crystal	symmetry	system	theory	volume [Å^3/atom]	measured
cubic MoKCs2F6	Fm-3m	-	DFT-HSE06	20.0	-
monoclinic C6N12O16	P2_1/c	at 2 gigapascals	r2SCAN+D3(BJ)	10.6	C6N12O16 (P21/c) at ambient pressure: volume = 12.14 Å³/atom (298 K, diffraction)
MnP-type iridium monosilicide	Pnma	+1.5% uniaxial strain parallel to [010]	DFT-r2SCAN	14.3	unstrained IrSi (Pnma): volume = 13.99 Å³/atom (diffraction)
MgSnTe2	P4/nmm	-	PET-OMAD-S (machine-learned potential)	28.5	-